Within rSCAN, CaPb2 [P63/mmc] is found to have a density of states within about 0.4 eV of the Fermi level of 0.390 states/eV per atom.
NbTi₂N₃ [Fmmm] was studied in DFT (r2SCAN), where its density of states within about 0.4 eV of the Fermi level equals 0.407 states/eV per atom.
Ti3ZrNb2N6 [P3m1] was studied in DFT (PBE), where its density of states within about 0.4 eV of the Fermi level equals 0.434 states/eV per atom.
Within DFT (r2SCAN), tetragonal Ru₂Sr₃O₇ is found to have a density of states within about 0.4 eV of the Fermi level of 0.236 states/eV per atom, a spin polarisation near the Fermi level of -73.63 % and a largest spin moment on one atom of 1.489 μB.
Cr3SiO8 [Pmmm] (+2.4% uniaxial strain along [001]) was studied in DFT (PBE), where its density of states within about 0.4 eV of the Fermi level equals 0.331 states/eV per atom, its spin polarisation near the Fermi level equals 99.39 %, its largest spin moment on one atom equals 1.784 μB, its energy relative to the unstrained cell equals 6.836 meV/atom and its uniaxial stress, positive in tension equals 9.665 GPa.
Within DFT (r2SCAN), SnInAg₉Au [P4mm] (+2% uniaxial deformation along [001]) is found to have a density of states within about 0.4 eV of the Fermi level of 0.284 states/eV per atom, an energy relative to the unstrained cell of 1.301 meV/atom and a uniaxial stress, positive in tension of 0.766 GPa.
Fe₆HfGe₆ [P6/mmm] (FM spin arrangement) was studied in DFT (PBE), where its density of states within about 0.4 eV of the Fermi level equals 0.902 states/eV per atom, its spin polarisation near the Fermi level equals -37.83 % and its largest spin moment on one atom equals 1.384 μB. Experiment gives Fe6HfGe6 (P6/mmm) an ordered moment of 1.9 μB (for Fe, at a low temperature, by neutron diffraction, on a powder).
Sb₂GaAlN₄ [P3m1] was studied in DFT (LDA), where its density of states within about 0.4 eV of the Fermi level equals 0.229 states/eV per atom.
Within DFT (PBEsol), NiPt₄Mo₂Si₅ [Pm] (+2% uniaxial deformation along [001]) is found to have a density of states within about 0.4 eV of the Fermi level of 0.453 states/eV per atom, an energy relative to the unstrained cell of 3.113 meV/atom and a uniaxial stress, positive in tension of 3.649 GPa.
Within revTPSS, lautite (CuAsS) [Pnma] (-1% biaxial strain in the (001) plane) is found to have a density of states within about 0.4 eV of the Fermi level of 0.086 states/eV per atom.
NbZr3O8 [I4/mmm] (at 3 GPa) was studied in DFT (PBE), where its density of states within about 0.4 eV of the Fermi level equals 0.336 states/eV per atom.
TaZrHf₂O₈ [Pmm2] (+1% (001) biaxial strain) was studied in DFT (PBEsol) (remark: doubtful), where its density of states within about 0.4 eV of the Fermi level equals 0.289 states/eV per atom.
TiNb₃Ta₂C₆ [Pm] was studied in r2SCAN+rVV10, where its density of states within about 0.4 eV of the Fermi level equals 0.325 states/eV per atom.
Ta₆CN₂ [P-31m] (ordering with P-31m symmetry, 33% of pairs unlike) was studied in AM05, where its density of states within about 0.4 eV of the Fermi level equals 0.315 states/eV per atom.
Within PW91, Ta₃Ti₂HfN₆ [Pmm2] is found to have a density of states within about 0.4 eV of the Fermi level of 0.417 states/eV per atom.
PbSi5C5Sn [P3m1] was studied in r2SCAN+rVV10, where its density of states within about 0.4 eV of the Fermi level equals 0.112 states/eV per atom.
Within DFT (PBE), Ga₂PBr [P3m1] (cell parameters taken from Ga₂PCl) is found to have a density of states within about 0.4 eV of the Fermi level of 0.156 states/eV per atom.
Within r2SCAN+rVV10, Mo₃WHf₂N₆ [P3m1] (-1.6% uniaxial deformation along [0001]) is found to have a density of states within about 0.4 eV of the Fermi level of 0.390 states/eV per atom.
Sn₂GeSiSe₈ [Cmm2] was studied in DFT (PBEsol), where its density of states within about 0.4 eV of the Fermi level equals 0.429 states/eV per atom.
fct PtCo (non-spin-polarized) was studied in rSCAN, where its density of states within about 0.4 eV of the Fermi level equals 1.983 states/eV per atom.
mawbyite (H₂PbFe₂As₂O₁₀) (-3% (100) biaxial strain) was studied in DFT (PBE) (remark: doubtful), where its density of states within about 0.4 eV of the Fermi level equals 0.272 states/eV per atom and its energy relative to the unstrained cell equals 11.10 meV/atom.
SnGeBi4Te8 [C2/m] (-2.25% biaxial strain in the (001) plane) was studied in DFT (PBEsol), where its density of states within about 0.4 eV of the Fermi level equals 0.457 states/eV per atom.
Within DFT (r2SCAN), TiV2NbO8 [Cmmm] (+1.2% biaxial strain in the (100) plane) is found to have a density of states within about 0.4 eV of the Fermi level of 0.310 states/eV per atom, a spin polarisation near the Fermi level of 99.48 %, a largest spin moment on one atom of 1.157 μB, an energy relative to the unstrained cell of 5.589 meV/atom and a mean in-plane stress, positive in tension of 6.858 GPa.
Within DFT (LDA), PdTiTe₄ [P2/m] is found to have a density of states within about 0.4 eV of the Fermi level of 0.642 states/eV per atom.